Calculated properties

Within PET-MAD-S 1.6 (machine-learned potential), CsZrBr₃ in #194 is found to have a formation enthalpy of -1.75 eV/atom.
A two-dimensional (2D) nanosheet of YCI in #12 (thickness 1 layer) was studied in DFT-PBEsol (remark: doubtful: it includes the strain energy of another functional's geometry), where its formation enthalpy equals -1.01 eV/atom.
Within PBE+D3(BJ), a two-dimensional (2D) nanosheet of Al₂TeSe in #160 (thickness 1 layer) is found to have a formation enthalpy of -0.38 eV/atom.
AgTe₂Se in #139 was studied in r2SCAN+D4, where its formation enthalpy equals -0.02 eV/atom.
Ag3AsO4 in P-43n was studied in SevenNet-0 (machine-learned potential), where its formation enthalpy equals -0.66 eV/atom. In the lab, it shows a formation enthalpy of -634 kJ/mol, or -0.821 eV/atom (cubic, 298 K).
Within PET-OMAD-S (machine-learned potential), GeSi₉ in #160 is found to have a formation enthalpy of 0.00 eV/atom.
fluorite-type PtSn₂ was studied in MACE-MPA-0 (machine-learned potential), where its formation enthalpy equals -0.47 eV/atom.
Within PET-MAD-S 1.6 (machine-learned potential), MoPI in #186 (remark: doubtful: it includes the strain energy of another functional's geometry) is found to have a formation enthalpy of -0.01 eV/atom.
A two-dimensional (2D) nanosheet of Sn₄S₃O was studied in DFT-PBEsol, where its formation enthalpy equals -0.57 eV/atom.
Within DFT-PBEsol, LiAg₃Mg₂C₄O₁₂ in #1 is found to have a formation enthalpy of -1.52 eV/atom.
Within DFT-PBEsol, a two-dimensional (2D) nanosheet of MgGe₃O₄ is found to have a formation enthalpy of -1.34 eV/atom.
Within DFT-PBEsol, β-MoB2 in R-3m (remark: doubtful: it includes the strain energy of another functional's geometry) is found to have a formation enthalpy of -0.53 eV/atom. When MoB2 (phase not stated) is measured, the formation enthalpy is -23 kcal/mol (298 K).
Within DFT-PBEsol, B8AsP3Sb4 in I-4m2 is found to have a formation enthalpy of 0.13 eV/atom.
Within SevenNet-0+D3(BJ) (machine-learned potential), Rb4Al3GaO8 in P-4m2 is found to have a formation enthalpy of -2.42 eV/atom.
A two-dimensional (2D) nanosheet of Sn₂SSe₂Te in #6 (thickness 1 layer) was studied in SevenNet-0 (machine-learned potential) (remark: doubtful: it includes the strain energy of another functional's geometry), where its formation enthalpy equals -0.31 eV/atom.
Sc₄AlN₅ in #12 was studied in DFT-PBE, where its formation enthalpy equals -1.73 eV/atom.
Within RPBE, mohite (Cu₂SnS₃) (remark: doubtful: it includes the strain energy of another functional's geometry) is found to have a formation enthalpy of -0.25 eV/atom. In experiments on it, the formation enthalpy is -264 kJ/mol (from its formation enthalpy from sulphides).
Within DFT-PBE, Hf₂ZrTiO₈ in #47 (remark: doubtful: it includes the strain energy of another functional's geometry) is found to have a formation enthalpy of -3.28 eV/atom.
K₂AgBi in #63 was studied in BLYP (remark: doubtful: it includes the strain energy of another functional's geometry), where its formation enthalpy equals -0.45 eV/atom.
A two-dimensional (2D) nanosheet of SbBr₃ in #12 (thickness 1 layer) was studied in PBE+D3(BJ), where its formation enthalpy equals -0.78 eV/atom.
Within PBE+D3(BJ), a two-dimensional (2D) nanosheet of ZrSe₃ in #11 (thickness 1 layer) is found to have a formation enthalpy of -1.02 eV/atom.
A sheet of Bi3Se4 in R-3m (1 layer) was studied in DFT (LDA), where its formation enthalpy equals -0.27 eV/atom.
Within PET-OMat-S (machine-learned potential), CrFe₂ in #69 (remark: not the ground state) is found to have a formation enthalpy of 0.05 eV/atom.
Al₃PAs₂ in #119 was studied in DFT-PBEsol, where its formation enthalpy equals -0.47 eV/atom.